Calculated properties

According to OFR2, CNb₄PSb₂ (P3̄m1, no. 164) has a DOS within ~0.2 eV of EF of 0.539 states/eV per atom.
At the WC level, O₆PbSSr (P312, no. 149) shows an atomic volume of 13.6 Å3/atom.
According to SevenNet-0 (machine-learned potential), Mg2CdNi3Zn2 (Immm) has a formation energy per atom of -0.15 eV/atom.
At the MACE-MPA-0 (machine-learned potential) level, NSc₂ (I4₁/amd, no. 141) shows a formation energy per atom of -1.31 eV/atom.
At the PET-OMat-S (machine-learned potential) level, AlCuPt (Imm2, no. 44) shows a formation energy per atom of -0.60 eV/atom.
At the PBE0 level, Zn2AlBiO6 (R3) (-2% biaxial strain in the (11-20) plane) shows a computed band gap of 3.21 eV.
According to HSE06, Al₅AsP₂Sb₂ (R3m, no. 160) has a computed min. direct gap of 1.166 eV and a harmonic average of the effective mass of holes over crystal directions of 0.292 m₀.
At the r2SCAN level, IrO₄Ru (P4̄2₁m, no. 113) (superlattice period 2 + 2) shows an atomic volume of 10.5 Å3/atom.
According to BEEF-vdW, O₄SnTi (I4₁/amd, no. 141) has an atomic volume of 12.6 Å3/atom.
At the GW (G₀W₀@HSE06) level, CuIn₂LiTe₄ (I4̄2m, no. 121) shows a computed band gap of 1.32 eV.
According to PET-OMAD-S+D3(BJ) (machine-learned potential), BiBr₄S₄Sb₃ (P1, no. 1) has an incompressibility of 35 GPa.
At the r2SCAN+rVV10 level, GeSc₂Te₄ (R3̄m, no. 166) (remark: without LO-TO splitting) shows a highest-frequency Γ mode without LO–TO splitting of 250 cm⁻¹.
At the OFR2 level, Ag2CdSnSSe3 (Cm) shows an atomic volume of 26.5 Å3/atom.
At the HSE06 level, KLaRbS₃TeY (Pm, no. 6) shows a computed band gap of 2.59 eV.
According to PBEsol, NbTa₆ (R3̄, no. 148) has a DOS within ~0.2 eV of EF of 1.344 states/eV per atom, a G_VRH of 63.91 GPa, an E_VRH of 173.6 GPa, a C11 of 294.8 GPa, a C12 of 163.8 GPa and a C13 of 158.2 GPa.
According to r2SCAN, Ti2Ge (I4/mcm) has a ρ_calc of 5.772 g/cc, a mean nearest-neighbour (NN) spacing of 2.615 Å, a cell length a of 6.185 Å, a lattice parameter c of 5.065 Å and a minimum distance from Ti to any other atom of 2.656 Å.
According to r2SCAN, La2GaAl2Ge (P-6m2) has an atomic volume of 24.1 Å3/atom.
According to EAM (force field), Ag₂Au₃ (C2/m, no. 12) (at p = 8 GPa) has an atomic volume of 16.0 Å3/atom.
According to N12-SX, Ag₃Ga (P6̄m2, no. 187) has a computed band gap of 0.00 eV.
At the r2SCAN level, O₄SSb₄Te (Cmmm, no. 65) shows a DOS within ~0.2 eV of EF of 0.060 states/eV per atom.
According to PBEsol, Sc3Co2Ga (P4/mmm) (remark: without LO-TO splitting) has a highest-frequency Γ mode without LO–TO splitting of 305 cm⁻¹.
At the PBEsol level, AlB₆Mg₂ (R3̄m, no. 166) shows a formation energy per atom of -0.14 eV/atom.
At the TM level, AlHfIrMg (F4̄3m, no. 216) shows a formation energy per atom of -0.61 eV/atom.
According to PBEsol, O₄SiSn (I4₁/a, no. 88) has a low-frequency dielectric constant of 17.7.
At the r2SCAN+rVV10 level, BSe (R3m) (on the lattice of BS) shows a mean nearest-neighbour (NN) spacing of 1.845 Å and a Se-site bond length averaged over the 3 nearest neighbours of 2.001 Å.
In the lab, Cu3Sb (phase not stated) shows a formation enthalpy of -2.5 kcal/mol (298 K). According to PBEsol, Cu3Sb (P63/mmc) has a formation energy per atom of 0.06 eV/atom.
According to r2SCAN, AlCuNiSr (R3m, no. 160) has a formation energy per atom of -0.30 eV/atom.
Measurements on BeS (F-43m) find a formation enthalpy of -233 kJ/mol (298 K, thermochemical tables). According to r2SCAN, NaCl-type BeS has a formation energy per atom of -0.62 eV/atom.
At the PET-OMat-S (machine-learned potential) level, NbPd₄ (I4/m, no. 87) shows an atomic volume of 15.6 Å3/atom.
According to HSE06, Ca₄O₅Zn (I4, no. 79) has a formation energy per atom of -2.64 eV/atom.
According to PBEsol, BiLaO₆Sc₂ (R3, no. 146) has a harmonic average of the effective mass of holes over crystal directions of 9.106 m₀, a G_VRH of 64.63 GPa, an E_VRH of 165.6 GPa, a C11 of 258.7 GPa and a C12 of 127.1 GPa.
At the PBEsol+SOC level, CuCrO2 (Cmcm) shows a net magnetization of 0.00 μB/atom.